MnFe3PtNi (Pmm2) by LDA (remark: doubtful) => atomic volume 11.1 A^3/atom
HfPtNi4 (F-43m), +2.25% [001]/[110] shear strain by r2SCAN => average DOS within approximately ±0.2 eV of the Fermi level 0.904 states/eV per atom, elastic strain energy 2.160 meV/atom, shear component of the stress tensor 2.499 GPa
FrCsAu6Se4 (C2/m), +2.4% equibiaxial strain in (010), other strain components zero by PBEsol (remark: doubtful) => average electron effective mass 0.33 mₑ
AgAlGeS4 (I-4) by LDA => atomic volume 21.1 A^3/atom
YNi2C2 (Fddd) by BEEF-vdW => atomic volume 11.7 A^3/atom
C4H21NO6 (P21/m) by HSE06+D3(BJ) => computed VBM–CBM gap 6.12 eV
Sr2TeSe2 (I4/mmm), under an applied pressure of 3 GPa by AM05 => hole eff. mass (directional harmonic avg.) 0.463 mₑ
Rh2Al3 (I4/mmm) by OFR2 => computed VBM–CBM gap 0.00 eV
Ir4Ni5Pt (Amm2) by r2SCAN => average DOS within approximately ±0.2 eV of the Fermi level 1.170 states/eV per atom, spin polarization around the Fermi energy -16.32 %, largest atomic spin magnetic moment 0.750 Bohr magnetons
Co3Rh5 (P4/mmm) by PBEsol => average DOS within approximately ±0.2 eV of the Fermi level 1.523 states/eV per atom, spin polarization around the Fermi energy 1.19 %, largest atomic spin magnetic moment 1.384 Bohr magnetons, magnetocrystalline anisotropy K per atom (K > 0 for an easy axis) -0.055 meV/atom, K_u -0.716 MJ/m³, orbital magnetic moment of the most magnetic element 0.067 Bohr magnetons
FeIr2Al4 (P4/mmm) by WC => average DOS within approximately ±0.4 eV of the Fermi level 0.357 states/eV per atom
Y3Ru2Al (P4/mmm) by PBEsol => average DOS within approximately ±0.2 eV of the Fermi level 0.534 states/eV per atom, Hill-averaged shear modulus G_H 45.50 GPa, Hill-averaged Young's modulus 118.1 GPa, C11 176.0 GPa, C12 64.29 GPa, C13 69.18 GPa
NaScAg2Cl6 (R3), at 6 GPa by HSE06 => computed lowest direct bandgap 4.630 eV
KBiSTe (R3m) by LDA => C33 53.71 GPa, C44 24.89 GPa, ν_VRH 0.268, speed of sound (longitudinal, polycrystalline) 3.421 km/s, polycrystalline transverse sound velocity 1.926 km/s, Debye temperature derived from elastic moduli 205.1 K
Na2CdBr4 (Cmmm), -2.25% strain applied along the [001] axis by r2SCAN => median optical transition energy 8.865 eV, elastic strain energy 1.927 meV/atom, stress along the uniaxial loading direction (positive for tension) -0.802 GPa
Ru2CoPt4Cu (P4/mmm) by rVV10 (remark: without LO-TO splitting) => maximum zone-center phonon frequency (no LO-TO splitting) 219 1/cm
Hf6RhPb2 (P-62m) by PBEsol => atomic volume 21.1 A^3/atom
Nd2Co2Al (Immm), under an applied pressure of 5 GPa by PBEsol => magnetization M 1.19 μ_B/atom
AgAl2S4 (P-42m) by AM05 => computed VBM–CBM gap 0.00 eV
Cd2HgZnTe4 (Cm), +1.5% [001]/[010] shear strain by WC => average electron effective mass 0.03 mₑ
CrPt4Ni3 (I4/mmm) by HISS => computed VBM–CBM gap 0.00 eV
Zr2I5Br (Amm2) by rVV10 => lowest zone-center optical phonon frequency (negative if imaginary) 41.03 1/cm
Ti2PdAg (Fm-3m) by PBEsol (remark: without LO-TO splitting) => maximum zone-center phonon frequency (no LO-TO splitting) 207 1/cm
GaNbO4 (C2/m), +1.5% strain applied along the [100] axis by PET-OMat-S (machine-learned potential) => atomic volume 13.1 A^3/atom [measured: unstrained GaNbO4 (C2): volume 12.59 Å³/atom (diffraction)]
SnGe3 (P-4m2) by HSE06 (remark: doubtful: it includes the strain energy of another functional's geometry) => E_f 0.05 eV atom⁻¹
monoclinic Ga2S3 (Cc), +1.2% (001) biaxial strain by r2SCAN => elastic strain energy 1.101 meV/atom, direction-averaged in-plane stress σ_ip (positive for tension) 0.842 GPa
Hg5ZnS2Te4 (P3m1), ε = +2% along [1-100], all other strain components zero by SOGGA => computed VBM–CBM gap 0.00 eV
B1 TbTe, +2% equibiaxial strain in (110), other strain components zero by HSE06 => computed VBM–CBM gap 0.00 eV
Na2NiCl5 (I4mm) by MACE-MPA-0 (machine-learned potential) (remark: doubtful: it relaxed to a cell whose proportions differ from the given one's by over 8%) => atomic volume 29.9 A^3/atom
HfSi4C4Sn (Cm), +3% biaxial strain in the (001) plane, other dimensions held by PET-MAD-S 1.6 (machine-learned potential) => elastic strain energy 26.21 meV/atom, direction-averaged in-plane stress σ_ip (positive for tension) 9.539 GPa
RhCo (R-3m) by vdW-DF-cx => computed VBM–CBM gap 0.00 eV
MgV2ZrO6 (R3), ferromagnetic order by PBEsol => E_f -2.74 eV atom⁻¹